DFT results

Compound & Symmetry & System & lab value & Theory & Result \\
\hline
SnSb & P4/mmm & - & SnSb (Fm-3m): volume = 28.79 Å³/atom (diffraction) & PET-MAD-S 1.6 (machine-learned potential) & V/N 28.8 Å3/atom \\
aluminum nitride & - & slab model of the (11-20) surface, about 11 Å thick & - & DFT-PBE & ionization potential (IP) 5.77 eV \\